Calculated properties

Formula; Symmetry; Case; lab value; Theory; Result
inverse perovskite Ti3InC; -; -; -; phonons alone in r2SCAN, at 300 K; mean free path of electrons at 300 K in r2SCAN 4.0 nm
SnS; Cmc2_1, #36; -; SnS (Pnma): shear modulus 23.11 GPa (polycrystal, 97% dense, ultrasonic speeds), Young's modulus 39.6 GPa (ultrasonic pulse echo); r2SCAN+rVV10; "shear modulus 21 GPa; Young's modulus 51 GPa"
Y6Ga2Al; Pnma, #62; wavelength: 555, thickness: 200; -; DFT (r2SCAN); "yellowness b* 6; chroma C* 6; share of sunlight that a flat surface absorbs 46 %; transmittance of daylight through a film 200 nm thick 0.00 %; width of the hyperbolic range of photon energy 0.00 eV; contrast of the reflectance between polarisations at 555 nm 7 points"
La12Ni6Pb (4 1 1); Im-3, #204; spin-unpolarized; -; DFT (r2SCAN); surface energy 0.9 J/m2
Li2RuO3 (1 0 -1); C2/m, #12; -; -; DFT (r2SCAN); surface energy 1.0 J/m2
Bi2Mg4O9; P-3c1, #165; -; -; strained cells' levels (r2SCAN, without spin-orbit coupling); electrons' deformation potential 3.1 eV
calcite-type MnCO3; -; -; -; DFT (r2SCAN); net moment 0.0 μB/atom
MgHg2CdTe4; I-42m, #121; -; -; DFT (r2SCAN); mean electron mass 0.08 m_e